First-principles data

| compound | space group | system | measured | method | remark | result |
|---|---|---|---|---|---|---|
| MgHg3S4 | R3m | +0.8% biaxial strain in the (0001) plane | - | GW (G₀W₀@r2SCAN) | - | theoretical minimum direct band gap 0.718 eV |
| ordered In₂.₅Ga₀.₅NAs₂ | Cm, #8 | - | - | DFT-r2SCAN | - | cell volume per atom 22.8 Å^3/atom |
| Au₄InSbSn₂ | I4/mmm, #139 | - | - | r2SCAN+rVV10 | - | theoretical band gap 0.00 eV |
| GaU | P6̄m2, #187 | - | - | MACE-MPA-0 (machine-learned potential) | - | formation energy -0.07 eV atom⁻¹ |
| SSe₇Sn₃Ti | P3m1, #156 | - | - | rVV10 | without LO-TO splitting | highest-frequency Γ mode without LO–TO splitting 294 cm-1 |
| O₄Sb₂Sr | R3̄m, #166 | - | - | r2SCAN+D3(BJ) | - | ρ 5.193 g cm⁻³; avg. NN distance r_NN 2.084 angstrom; a-axis length 3.842 angstrom; cell length c 29.66 angstrom; mean distance between the Sb site and its first-shell neighbors 1.908 angstrom |
| ordered In₀.₆Ga₀.₄As₀.₂Sb₀.₈ | R3m, #160 | - | - | PET-OMAD-S (machine-learned potential) | - | cell volume per atom 30.9 Å^3/atom |
| Pt₁₄TiV | Imm2, #44 | - | - | DFT-r2SCAN | - | formation energy -0.30 eV atom⁻¹ |
| La₂NOPd₄Si₄ | P4/mmm, #123 | - | - | MACE-MPA-0 (machine-learned potential) | without LO-TO splitting | highest-frequency Γ mode without LO–TO splitting 851 cm-1 |
| Ni2CoSn | F-43m | - | - | BEEF-vdW | - | formation energy -0.02 eV atom⁻¹ |
| CdCsLiSe₂ | Cm, #8 | - | - | PET-MAD-S 1.6 (machine-learned potential) | - | bulk modulus B 22 GPa |
| GaAl3P2Sb2 | Amm2 | - | - | DFT (LDA) | - | reciprocal of the direction-averaged inverse hole effective mass 0.175 m_0 |
| Al₂CuO₄ spinel | - | - | volume 9.40 Å³/atom (diffraction) | CHGNet 0.3.0 (machine-learned potential) | - | cell volume per atom 9.7 Å^3/atom |
| LaO₃Y | Imma, #74 | +2% (100) biaxial strain | - | DFT-HSE06 | - | electron effective mass m* 0.62 m_0 |
| Co₂GaGe | Fm3̄m, #225 | - | - | DFT-r2SCAN | - | net spin moment 0.35 Bohr magnetons per atom |
| MgSiZn | P6₃/mmc, #194 | - | - | HSEsol | - | theoretical band gap 0.00 eV |
| Ba2CoAuN | P4/mmm | - | - | DFT-r2SCAN | - | formation energy -0.60 eV atom⁻¹ |
| Au₃Pt₂Y₃ | P6̄2m, #189 | - | - | DFT-r2SCAN | - | a-axis length 7.346 angstrom; cell length c 3.655 angstrom; ρ 12.13 g cm⁻³; avg. NN distance r_NN 2.901 angstrom |
| C₁₀H₁₆N₂O₃Se₄ | C2/c, #15 | with the lattice vectors of C₁₀H₁₆N₂O₃S₄ | - | HSE06+D3(BJ) | - | theoretical minimum direct band gap 3.381 eV |
| Ag₄Bi₃Cd₄Sb | I4mm, #107 | - | - | DFT-PBEsol | - | theoretical band gap 0.00 eV |
| Mg4SSe2Te | I-42m | - | - | DFT-r2SCAN | - | theoretical band gap 3.09 eV |
| MgHg4Zn3Te8 | P3m1 | - | - | DFT-HSE06 | - | theoretical minimum direct band gap 0.830 eV |
| AlSbSe | P2₁/m, #11 | - | - | r2SCAN+D3(BJ) | - | ρ 4.304 g cm⁻³; avg. NN distance r_NN 2.512 angstrom; a-axis length 6.260 angstrom; lattice constant b 3.911 angstrom; cell length c 7.432 angstrom; conventional-cell β 105.1 deg |
| Cu₃MgNi₃Sc₅ | Imm2, #44 | - | - | MS-B86bl | doubtful: it includes the strain energy of another functional's geometry | formation energy -0.33 eV atom⁻¹ |